Calculated properties

Formula; Space group; Case; Method; Remark; Result; experimental value
Ca3NbVO8; Cm; -; hybrid DFT (HSE06); -; calculated band gap Eg 5.3 eV; -
ZrHfN2; P-6m2; -; BLYP; doubtful; ⟨vF⟩ 4.697 10⁵ m/s; -
MgLaCu; P4/nmm; -; DFT (PBEsol); -; "basal-plane ρλ 11.69 10⁻¹⁶ Ω m²; ρ × λ parallel to the c axis 34.60 10⁻¹⁶ Ω m²; ν (Hill average) 0.373"; -
Pb3STeSe; C2/m; -; hybrid DFT (HSE06); -; calculated band gap Eg 0.9 eV; -
ScIn2N3; P-3m1; -0.5% biaxial strain in the (0001) plane; DFT (r2SCAN); -; (0001) out-of-plane strain 0.261 %; -
LiYNiSi; F-43m; on the lattice of LiYPdSi; AM05; -; calculated band gap Eg 0.5 eV; -
In5PAsSb3; Imm2; at 1 GPa; hybrid DFT (HSE06); -; calculated lowest direct band-gap energy E_dir 0.391 eV; -
CsBrF6; R-3m; +2.25% biaxial strain in the (11-20) plane; DFT (r2SCAN); -; atomic volume 19 Å^3/atom; unstrained CsBrF6 (R-3): volume = 17.48 Å³/atom (diffraction)
FeMnO3; R-3; -; hybrid DFT (HSE06); doubtful: the run may have ended in a false, metastable or unconverged electronic or spin state; lowest optical-branch frequency at the BZ center (negative for an imaginary mode) -2351 cm-1; -
Ni4SnSiO8; F-43m; at 2 GPa; hybrid DFT (HSE06); -; atomic volume 10 Å^3/atom; -
TaAl2W3; P4/mmm; -; PET-OMat-S (machine-learned potential); -; "polycrystalline shear modulus in the Voigt-Reuss-Hill approximation 72.19 GPa; polycrystalline Young's modulus (Hill) 193.6 GPa; C11 250.8 GPa; C12 191.8 GPa; C13 139.7 GPa; C33 391.3 GPa"; -
HfZrAsP; P-6m2; -; DFT (PBEsol); -; enthalpy of formation -1.3 eV/atom; -
H6O2ICl; R3m; -2% biaxial strain in the (0001) plane; optB88-vdW; doubtful: it relaxed to a cell whose proportions differ from the given one's by over 8%; lowest optical-branch frequency at the BZ center (negative for an imaginary mode) 86.14 cm-1; -
LiGdPtGe2; I-4m2; -; DFT (PBEsol); without LO-TO splitting; ω_max(Γ) 416 cm-1; -
BaPdP2; Cmcm; -; DFT (r2SCAN); -; atomic volume 21 Å^3/atom; -
FrOsF6; R-3; -; HISS; without LO-TO splitting; ω_max(Γ) 714 cm-1; -
RbLi2Bi; R-3m; -; DFT (r2SCAN); -; atomic volume 32 Å^3/atom; -
V2MoSi; Ama2; -; HSEsol; -; calculated band gap Eg 0.0 eV; -
RuO4; I-42m; -; HSE06+D3; -; "lattice parameter a 4.536 Å; unit-cell parameter c 8.126 Å; density 3.279 g cm⁻³; mean nearest-neighbour distance 1.670 Å; shortest center-to-vertex distance in the Ru coordination polyhedron 1.670 Å; first-shell Ru bond distance (max.) 1.670 Å"; RuO4 (monoclinic, C2/c): density = 3.29 g/cm³ (298 K)
Al5As2Sb3; R-3m; -3% biaxial strain in the (11-20) plane; LAK; -; atomic volume 21 Å^3/atom; -
HgZnCdSe3; Cc; +2% uniaxial strain along [010]; Stillinger-Weber (force field); without LO-TO splitting; ω_max(Γ) 308 cm-1; -
K4HCl2Br; P2/m; -; vdW-DF3-opt2; doubtful: it includes the strain energy of another functional's geometry; enthalpy of formation -1.6 eV/atom; -
HfZr2Rh6Ga3; Immm; at 2.5 GPa; DFT (r2SCAN); without LO-TO splitting; ω_max(Γ) 230 cm-1; -
MnCoNiMg; F-43m; -; WC; -; enthalpy of formation 0.0 eV/atom; -
GeP; R-3m; -; sX-LDA; -; calculated band gap Eg 0.0 eV; GeP (C2/m): band gap = 0.9 eV
AgAlO2; P6_3/mmc; -; TASK; -; calculated band gap Eg 2.4 eV; AgAlO2 (Pna21): band gap = 2.95 eV (powder)
Ca2CdBi2; Cmc2_1; -; PET-OMat-S (machine-learned potential); without LO-TO splitting; ω_max(Γ) 204 cm-1; -
Cu2ZnSiO4; I-4; -; SevenNet-l3i5 (machine-learned potential); without LO-TO splitting; ω_max(Γ) 799 cm-1; -
Cd2HgSSe2; P3m1; -; r2SCAN+SOC; -; calculated band gap Eg 0.3 eV; -
AgCuHgGeSe4; I-4; +1% biaxial strain in the (100) plane; N12; -; atomic volume 25 Å^3/atom; -
RuRh3Al4; Pmmm; -; WC; -; atomic volume 13 Å^3/atom; -
Y2AgGa; P4/mmm; on the lattice of Y2CuGa; hybrid DFT (HSE06); -; calculated band gap Eg 0.0 eV; -